| Formula | Space group | System | Theory | Remark | Result | observed |
|---|---|---|---|---|---|---|
| high-temperature Ru₂Ge₃ | - | (001) plane strained biaxially by +1.5% | r²SCAN | - | lattice strain perpendicular to the (001) planes -1.267 % | - |
| Lu₃PbS₄ | Pm3̄m, cubic | - | r²SCAN | - | electronic density of states near the Fermi level (within about 0.2 eV) 0.409 states/eV per atom; G_VRH 42.49 GPa; Young's modulus (Voigt–Reuss–Hill average) 110.1 GPa; elastic constant C11 208.5 GPa; elastic constant C12 30.17 GPa; elastic constant C44 24.55 GPa | - |
| InS | P63mc | - | GGA-PBEsol | - | formation energy per atom -0.30 eV per atom | InS (Pnnm): formation enthalpy = -138.1 kJ/mol (298.15 K) |
| TiMo | Cmmm, orthorhombic | - | SevenNet-l3i5 (machine-learned potential) | without LO-TO splitting | highest optical phonon frequency at Γ 225 cm⁻¹ | - |
| MgZnTe2 | P3m1 | +2.4% biaxial strain in the (0001) plane, other dimensions held | GGA-PBEsol | - | directionally averaged hole effective mass (harmonic mean) 0.289 m0; elastic strain energy 8.870 meV atom⁻¹; ⟨σ∥⟩ (tension positive) 2.084 GPa | - |
| ordered MnGa₀.₆Al₀.₄ | C2/m, monoclinic | FM spin arrangement | GGA-PBE | - | electronic density of states near the Fermi level (within about 0.4 eV) 0.547 states/eV per atom; spin polarisation near the Fermi level -34.70 %; max. atomic spin moment ms 2.496 μ_B | - |
| Na₄Sb₃Br₃ | Cm, monoclinic | - | MACE-MPA-0 (machine-learned potential) | - | atomic volume 35.6 Å^3/atom | - |
| CaB2PtO6 | R-3 | - | HSE06@PBE | - | calculated direct gap Eg,dir 4.051 eV | - |
| ordered PtS₁.₂₅Se₀.₇₅ | Cm, monoclinic | under 4 GPa pressure | PBE+D3(BJ) | - | unit-cell parameter a 20.53 Å; unit cell dimension b 3.591 Å; cell length c 6.215 Å; crystal density 8.929 g cm⁻³; mean NN distance 2.405 Å; average distance from the Pt site to its 6 nearest neighbors 2.426 Å | - |
| InGa2PAs2 | Imm2 | -2% biaxial strain in the (001) plane | DFT-LDA | - | directionally averaged hole effective mass (harmonic mean) 0.072 m0; elastic strain energy 6.622 meV atom⁻¹; ⟨σ∥⟩ (tension positive) -2.340 GPa | - |
| Ba₄InNbO₈ | C2/m, monoclinic | (100) plane strained biaxially by +2% | r²SCAN | - | unit-cell parameter a 13.90 Å; unit cell dimension b 4.226 Å; cell length c 8.528 Å; crystal density 6.170 g cm⁻³; mean NN distance 2.219 Å; shortest In–neighbor distance in the first coordination shell 2.113 Å | - |
| ordered Pb₂AlTa₀.₅Nb₀.₅O₆ | I4/mmm, tetragonal | - | MACE-MPA-0 (machine-learned potential) | without LO-TO splitting | highest optical phonon frequency at Γ 875 cm⁻¹ | - |
| MgPt₃O₆ | Cmmm, orthorhombic | - | vdW-DF | - | atomic volume 12.0 Å^3/atom | - |
| InBNSb | P3m1, trigonal | - | GGA-PBEsol | - | formation energy per atom 0.13 eV per atom | - |
| MnAgP | P-62m | - | MACE-MPA-0 (machine-learned potential) | not the ground state | atomic volume 16.4 Å^3/atom | - |
| BaHgF₄ | R3̄m, rhombohedral | - | GGA-PBEsol | - | atomic volume 16.9 Å^3/atom | - |
| MgAl₂SiO₆ | P3̄m1, trigonal | (0001) plane strained biaxially by +1.5% | PBEsol+D3(BJ) | - | atomic volume 9.9 Å^3/atom | - |
| ordered Ta₀.₅Nb₀.₅O₂ | P2₁/c, monoclinic | uniaxially strained by +3% along [100] | r²SCAN | - | electronic density of states near the Fermi level (within about 0.4 eV) 0.397 states/eV per atom; elastic strain energy 6.744 meV atom⁻¹; uniaxial stress σ (positive in tension) 6.298 GPa | - |
| cadmium selenide | Fm3̄m, cubic | - | PET-MAD-S 1.6 (machine-learned potential) | - | atomic volume 22.9 Å^3/atom | CdSe (P63mc): volume = 28.05 Å³/atom (diffraction) |
| Nb₄CN₃ | P3m1, trigonal | (0001) plane strained biaxially by -2.25% | WC | - | electronic density of states near the Fermi level (within about 0.2 eV) 0.320 states/eV per atom; elastic strain energy 12.37 meV atom⁻¹; ⟨σ∥⟩ (tension positive) -7.253 GPa | - |
| Ba2ZrTiO6 | P4mm | -1.5% biaxial strain in the (001) plane | PET-MAD-S 1.6 (machine-learned potential) | - | elastic strain energy 6.384 meV atom⁻¹; ⟨σ∥⟩ (tension positive) -4.981 GPa | - |
| InGa2B3N6 | P3m1 | at 4.5 GPa | HSE06@PBE | - | calculated band gap 1.68 eV | - |
| In₂GaAs₃ | I4̄m2, tetragonal | - | GGA-PBEsol | - | formation energy per atom -0.22 eV per atom | - |
| VSeTe | P-3m1 | P-3m1 order with 10% unlike pairs | DFT-LDA | doubtful: it includes the strain energy of another functional's geometry | energy per atom referenced to the P6̄m2-ordered phase with 30% unlike pairs -12.37 meV atom⁻¹ | - |
| GaCu | P3m1, trigonal | - | GGA-PBE | - | crystal density 7.553 g cm⁻³; mean NN distance 2.604 Å; unit-cell parameter a 2.825 Å; cell length c 12.71 Å; average distance from the Ga site to its 12 nearest neighbors 2.787 Å | - |
| HfSnSeS3 | - | sheet, +2% uniaxial strain along a shortest lattice vector | GGA-PBEsol | - | electron affinity χ 6.20 eV | - |
| Al2InGaO6 | P-3m1 | +1.6% biaxial strain in the (0001) plane, other dimensions held | GGA-PBE | - | mean NN distance 1.952 Å; shortest Ga–neighbor distance in the first coordination shell 2.110 Å; maximum distance from Ga to its first-shell neighbors 2.110 Å | - |
| θ-dinickel silicide | P6₃/mmc, hexagonal | - | DFT-LDA | - | atomic volume 10.3 Å^3/atom | volume = 10.51 Å³/atom (diffraction) |
| KScZr₂O₆ | I4̄2m, tetragonal | - | GGA-PBE | doubtful: it includes the strain energy of another functional's geometry | formation energy per atom -3.02 eV per atom | - |
| AuScNI | R3m, rhombohedral | lattice fixed to that of AuGaNI | r2SCAN+D3(BJ) | - | electronic density of states near the Fermi level (within about 0.2 eV) 1.004 states/eV per atom; mean Fermi velocity ⟨vF⟩ 2.796 10⁵ m/s | - |
| TaWS₄ | P6̄m2, hexagonal | - | PBE+D3(BJ) | - | formation energy per atom -1.06 eV per atom | - |
| M'-type yttrium tantalate | - | (010) plane strained biaxially by +1% | GGA-PBE | - | directionally averaged hole effective mass (harmonic mean) 1.992 m0; elastic strain energy 2.501 meV atom⁻¹; ⟨σ∥⟩ (tension positive) 3.138 GPa | - |